Simulation summary

arsenic [Pm-3m, #221]; r2SCAN meta-GGA; electronic DOS in a window of about ±0.4 eV centered on the Fermi energy 0.389 states/eV per atom
Pb5Ge2Si5 [P3m1, #156], at a pressure of 2 GPa; DFT-LDA; electronic DOS in a window of about ±0.4 eV centered on the Fermi energy 0.349 states/eV per atom
titanium vanadium oxide (TiVO4) [P2_1/c, #14], +1% (001) biaxial strain; DFT-LDA (remark: doubtful); electronic DOS in a window of about ±0.4 eV centered on the Fermi energy 0.460 states/eV per atom; spin polarization P close to the Fermi level 58.56 %
beta-pyrochlore CsOs2O6, uniaxial [001] strain of +3%; DFT (PBE); electronic DOS in a window of about ±0.4 eV centered on the Fermi energy 0.661 states/eV per atom; E_strain 7.224 meV per atom; uniaxial stress σ (positive in tension) 5.279 GPa
palladium lead silicide (Pd8Pb3Si) [P-6m2, #187], at a pressure of 8 GPa; r2SCAN meta-GGA; electronic DOS in a window of about ±0.4 eV centered on the Fermi energy 0.410 states/eV per atom
iron nitride (Fe3N4) [Fd-3m, #227]; r2SCAN meta-GGA; electronic DOS in a window of about ±0.4 eV centered on the Fermi energy 0.467 states/eV per atom; spin polarization P close to the Fermi level -1.99 %; highest spin magnetic moment among all atomic sites 1.803 μB
ordered Hf0.25Zr0.75Si [Pmmn, #59]; DFT (PBEsol); electronic DOS in a window of about ±0.4 eV centered on the Fermi energy 0.472 states/eV per atom
cesium manganese phosphide (CsMn2P2) [I4/mmm, #139], ↑↓↑↓ spin stacking of (100) planes; DFT (PBEsol); electronic DOS in a window of about ±0.4 eV centered on the Fermi energy 0.824 states/eV per atom; highest spin magnetic moment among all atomic sites 2.182 μB; total energy relative to the ferromagnetically initialized calculation 87.02 meV per Mn atom [expt.: CsMn2P2 (I4/mmm): ordered moment = 2.94 μB (for Mn, at 3.5 K, by neutron diffraction, on a powder)]
VMo3Ge4Si4 [Imm2, #44]; DFT (PBEsol); electronic DOS in a window of about ±0.4 eV centered on the Fermi energy 0.301 states/eV per atom
hafnium tungsten molybdenum nitride (HfW3Mo2N6) [P-3m1, #164], at a pressure of 4 GPa; DFT (PBE); electronic DOS in a window of about ±0.4 eV centered on the Fermi energy 0.386 states/eV per atom
W2Mo2GeSi7 [P4mm, #99]; DFT (PBE); electronic DOS in a window of about ±0.4 eV centered on the Fermi energy 0.143 states/eV per atom
iron germanide (Fe13Ge3) [Pm-3m, #221]; TPSS; electronic DOS in a window of about ±0.4 eV centered on the Fermi energy 0.860 states/eV per atom; spin polarization P close to the Fermi level -12.81 %; highest spin magnetic moment among all atomic sites 2.425 μB